1. In4Te3S, sheet: HSE06 hybrid DFT calculated band gap E_g 1.91 eV
2. MgCdSe2 [Pmn21], (100) surface, 8.5 Å film: HSE06@PBE calculated band gap E_g 2.87 eV
3. zinc-blende gallium phosphide [F-43m]: optB88-vdW calculated band gap E_g 1.35 eV; vs observed: band gap = 2.26 eV (zinc blende, indirect)
4. rhombohedral Sb2Se2Te [R3m], two-dimensional (2D) nanosheet, 3L: PBE+D3(BJ) (remark: doubtful: the gap is so narrow that the bands may be crossed or inverted) calculated band gap E_g 0.09 eV
5. hexagonal germanium dioxide: SCAN calculated band gap E_g 3.96 eV; vs observed: band gap = 6.6 eV (hexagonal, quartz type)
6. Al2GaP2As [Imm2], (010) surface, 3.9 Å film: RPBE+D3 calculated band gap E_g 1.98 eV
7. trigonal potassium aluminum molybdate (KAlMo2O8) [P-3m1], (10-10) facet, 9.7-Å-thick slab: HSE06@PBE calculated band gap E_g 2.10 eV
8. monoclinic CaCdI4 [P2/m], two-dimensional (2D) nanosheet, 3L: PBE+D3 calculated band gap E_g 2.44 eV
9. Hg, (101) film, about 12 Å thick: GGA-PBEsol calculated band gap E_g 0.00 eV
10. MnP-type chromium phosphide (0 0 1) surface, 11.8-Å-thick slab: r2SCAN meta-GGA (remark: doubtful) calculated band gap E_g 0.00 eV
11. hexagonal diamond silicon (0001) surface [P6_3/mmc], 12.6 Å slab, dangling bonds saturated with H: GGA-PBE calculated band gap E_g 0.76 eV; vs observed: bulk Si (4-layer polytype, P63/mmc): band gap = 1.2 eV (optical transmission)
12. triclinic In4AlSb4As [P1]: PBE+SOC calculated band gap E_g 0.00 eV
13. hexagonal hafnium disulfide (HfS2) [P6_3/mmc], two-dimensional (2D) nanosheet, 4L: HSE06 hybrid DFT calculated band gap E_g 1.01 eV; vs observed: bulk HfS2 (1T layered, P-3m1): band gap = 2.0 eV
14. 2H-aluminum nitride (11-20) surface, 4.7-Å-thick slab: HSE06@PBE calculated band gap E_g 3.24 eV; vs observed: bulk AlN (2H, P63mc): band gap = 6.2 eV (direct)
15. SnGe4S7Se3, two-dimensional (2D) nanosheet: GGA-PBE calculated band gap E_g 0.25 eV
16. bcc niobium (1 1 1) surface, 9.4-Å-thick slab: GGA-PBEsol calculated band gap E_g 0.00 eV; vs observed: bulk Nb (Im-3m): band gap = 0 eV (a metal, no gap)
17. Sn3Se2S4 [P-1], sheet, 1 layer: HSE06@PBE calculated band gap E_g 2.05 eV
18. trigonal In5AlN6 [P31m]: PBE0@PBE calculated band gap E_g 1.80 eV
19. 2H-germanium (10-11) surface, 10.9 Å slab, dangling bonds saturated with H: GGA-PBE calculated band gap E_g 0.65 eV
20. rock-salt PbSe [Fm-3m], (110) surface, 11.0 Å film: HSE06 hybrid DFT calculated band gap E_g 0.54 eV; vs observed: bulk PbSe (halite, Fm-3m): band gap = 0.27 eV
21. trigonal GaAl2P3 (11-20) surface [P3m1], 9.7-Å-thick slab: r2SCAN meta-GGA calculated band gap E_g 1.34 eV
22. Sb4Se3Te3 [C2/m], sheet, 2 layers: HSE06+D3(BJ) calculated band gap E_g 0.67 eV; vs observed: bulk Sb2Se1.5Te1.5 (alloy): optical gap = 0.09 eV (optical properties)
23. trigonal platinum disulfide (PtS2) [P-3m1], two-dimensional (2D) nanosheet, 2L: HSE06 hybrid DFT calculated band gap E_g 1.48 eV; vs observed: PtS2 (P-3m1): optical gap = 1.6 eV (nanostructure, 1 layer)
24. orthorhombic hafnium oxide (HfO2) [Pbca], (0 0 1) facet, 15.3-Å-thick slab: GGA-PBEsol calculated band gap E_g 3.60 eV; vs observed: bulk HfO2 (amorphous): band gap = 5.7 eV (electron energy loss spectroscopy)